First-principles data

crystal	symmetry	system	method	remark	result	expt.
Ta3NbC4	Pm-3m	neutral Nb vacancy, 32-atom cell	DFT (PBE)	doubtful: the k-mesh, or the interpolation on it, may be too coarse	mean density of states in a window of roughly ±0.4 eV centred on E_F 0.331 states/eV per atom	-
Ag	-	-	revPBE	-	mean density of states in a window of roughly ±0.4 eV centred on E_F 0.289 states/eV per atom; ħω_p (directional average) 8.960 eV; ⟨ρλ⟩ (orientational average) 8.885 10⁻¹⁶ Ω m²	plasma energy 9.2 eV (Drude fit with constant interband permittivity)
LaB4C2	Amm2	-	DFT-LDA	doubtful: the average over energy may be far from the value at the Fermi level itself, and can even change the other way	mean density of states in a window of roughly ±0.4 eV centred on E_F 0.204 states/eV per atom	-
tetragonal GaNPSc	No. 119	-	WC	doubtful: the average over energy may be far from the value at the Fermi level itself, and can even change the other way	mean density of states in a window of roughly ±0.4 eV centred on E_F 0.212 states/eV per atom	-
monoclinic C3NbTaTi	No. 6	neutral point defect O(i), 24 atoms per supercell	r2SCAN meta-GGA	-	mean density of states in a window of roughly ±0.4 eV centred on E_F 0.289 states/eV per atom	-
TaMoS2Se2	P3m1	neutral Se vacancy (next to 3 Mo), 24-atom cell	DFT-LDA	doubtful: the average over energy may be far from the value at the Fermi level itself, and can even change the other way	mean density of states in a window of roughly ±0.4 eV centred on E_F 0.483 states/eV per atom	-
tetragonal BaPtSi3	No. 107	neutral point defect Si(i), 25 atoms per supercell	LAK	-	mean density of states in a window of roughly ±0.4 eV centred on E_F 0.284 states/eV per atom	-
beta-MnO2	No. 136	-	DFT (PBEsol)	-	mean density of states in a window of roughly ±0.4 eV centred on E_F 0.276 states/eV per atom; largest atomic spin magnetic moment 2.424 μ_B	ordered moment 2.34 μB (for Mn)
rhombohedral Ge3Sn	No. 160	neutral point defect V(Sn), 28 atoms per supercell	WC	-	mean density of states in a window of roughly ±0.4 eV centred on E_F 0.244 states/eV per atom	-
LiLaSnP2	Pmmm	-	WC	-	mean density of states in a window of roughly ±0.4 eV centred on E_F 0.309 states/eV per atom	-
rhombohedral GeSc2Se2Te2	No. 160	point defect Cl(Se) (3-fold site), 1 in every 8 substituted	DFT-LDA	-	mean density of states in a window of roughly ±0.4 eV centred on E_F 0.305 states/eV per atom	-
HfTi2Nb2N5	C2/m	neutral N vacancy (next to 2 Hf, 1 Nb and 3 Ti), 30-atom cell	DFT (PBE)	-	mean density of states in a window of roughly ±0.4 eV centred on E_F 0.423 states/eV per atom	-
trigonal C4HfMoSi2	No. 156	point defect Fe(Mo), 1 in every 4 substituted	DFT (PBE)	doubtful: the average over energy may be far from the value at the Fermi level itself, and can even change the other way	mean density of states in a window of roughly ±0.4 eV centred on E_F 0.277 states/eV per atom	-
TaWS4	P-6m2	I substituting for S (next to 3 Ta), 1 in 16	PBE+D3(BJ)	-	mean density of states in a window of roughly ±0.4 eV centred on E_F 0.254 states/eV per atom	-
β-tin-type InSb	No. 119	-	DFT (PBEsol)	-	mean density of states in a window of roughly ±0.4 eV centred on E_F 0.417 states/eV per atom	-
tetragonal Hf3N4Zr	No. 123	-	r2SCAN meta-GGA	-	mean density of states in a window of roughly ±0.4 eV centred on E_F 0.307 states/eV per atom	-
AgAl3	P4/mmm	Si substituting for Al (next to 4 Ag and 8 Al), under -1% of biaxial strain in the (001) plane, 8.33% Si	RPBE+D3	-	mean density of states in a window of roughly ±0.4 eV centred on E_F 0.373 states/eV per atom	-
monoclinic AsBiNi2P2	No. 4	-	AM05	-	mean density of states in a window of roughly ±0.4 eV centred on E_F 0.367 states/eV per atom	-
IrPt2PdSi4	Pm	under +2% of biaxial strain in the (001) plane (on the ordered crystal's own axes)	DFT-LDA	-	mean density of states in a window of roughly ±0.4 eV centred on E_F 0.242 states/eV per atom	-
rhombohedral C2NbTa	No. 166	point defect Mn(Ta), 1 in every 7 substituted	r2SCAN meta-GGA	-	mean density of states in a window of roughly ±0.4 eV centred on E_F 0.344 states/eV per atom; spin polarization ratio near the Fermi energy 11.08 %; total spin magnetic moment of the cell 3.768 μ_B; largest atomic spin magnetic moment 3.300 μ_B	-
hexagonal N3TaW2	No. 187	-	DFT (PBE)	-	mean density of states in a window of roughly ±0.4 eV centred on E_F 0.388 states/eV per atom	-
rhombohedral PtTe	No. 166	neutral point defect Te(i), biaxially strained by +1% in the (0001) plane, cell of 28 atoms	DFT (PBEsol)	-	mean density of states in a window of roughly ±0.4 eV centred on E_F 0.449 states/eV per atom	-
trigonal Al2CNZr4	No. 164	-	r2SCAN meta-GGA	-	mean density of states in a window of roughly ±0.4 eV centred on E_F 0.351 states/eV per atom	-
alpha-MoSi2	I4/mmm	neutral Mo vacancy, 27-atom cell	DFT (PBEsol)	-	mean density of states in a window of roughly ±0.4 eV centred on E_F 0.141 states/eV per atom	-